{"formula": "Cu2IrZn", "sg": "P4/mmm", "xc": "r²SCAN", "remark": "without LO-TO splitting", "highest optical phonon frequency at Γ [cm-1]": 239}
{"formula": "alpha-GeSe", "sg": "Pnma", "case": "+1% uniaxial strain along [010], other dimensions held", "xc": "DFT-LDA", "remark": "without LO-TO splitting", "highest optical phonon frequency at Γ [cm-1]": 218, "expt.": "unstrained GeSe (gamma, hexagonal layered, P63mc): highest zone-centre phonon = 269 cm⁻¹ (Raman spectroscopy)"}
{"formula": "InGa₂AlP₄", "sg": "P3m1", "case": "at the lattice parameters of InGa₂AlAs₄", "xc": "GGA-PBEsol", "remark": "without LO-TO splitting", "highest optical phonon frequency at Γ [cm-1]": 385}
{"formula": "YPt₂Cu", "sg": "P4/mmm", "case": "at the lattice parameters of YPt₂Pd", "xc": "N12", "remark": "without LO-TO splitting", "highest optical phonon frequency at Γ [cm-1]": 201}
{"formula": "BaCa3O4", "sg": "Cmmm", "xc": "r²SCAN", "remark": "without LO-TO splitting", "highest optical phonon frequency at Γ [cm-1]": 497}
{"formula": "CaScLiS₃", "sg": "C2/m", "xc": "r²SCAN", "remark": "without LO-TO splitting", "highest optical phonon frequency at Γ [cm-1]": 440}
{"formula": "2H-InAs", "case": "+1.6% [0001] uniaxial strain", "xc": "DFT-LDA", "remark": "without LO-TO splitting", "highest optical phonon frequency at Γ [cm-1]": 216, "expt.": "InAs (P63mc): highest zone-centre phonon = 217.2 cm⁻¹ (nanostructure, 78 K, Raman scattering)"}
{"formula": "Sn₇S₃Se₄", "sg": "R3m", "xc": "GGA-PBEsol", "remark": "without LO-TO splitting", "highest optical phonon frequency at Γ [cm-1]": 220}
{"formula": "BaSr₃Co₂Pd₂N₂", "sg": "Fmmm", "case": "(010) biaxial strain, ε_∥ = +1%, ε_⊥ = 0", "xc": "GGA-PBEsol", "remark": "without LO-TO splitting", "highest optical phonon frequency at Γ [cm-1]": 816}
{"formula": "Mg₃ZnO₄", "sg": "I4̄2m", "xc": "GGA-PBEsol", "remark": "without LO-TO splitting", "highest optical phonon frequency at Γ [cm-1]": 544}
{"formula": "In₄AlP₄Sb", "sg": "R3m", "xc": "PET-MAD-S 1.6 (machine-learned potential)", "remark": "without LO-TO splitting", "highest optical phonon frequency at Γ [cm-1]": 437}
{"formula": "Lu₂N", "sg": "I4₁/amd", "xc": "r²SCAN", "remark": "without LO-TO splitting", "highest optical phonon frequency at Γ [cm-1]": 416}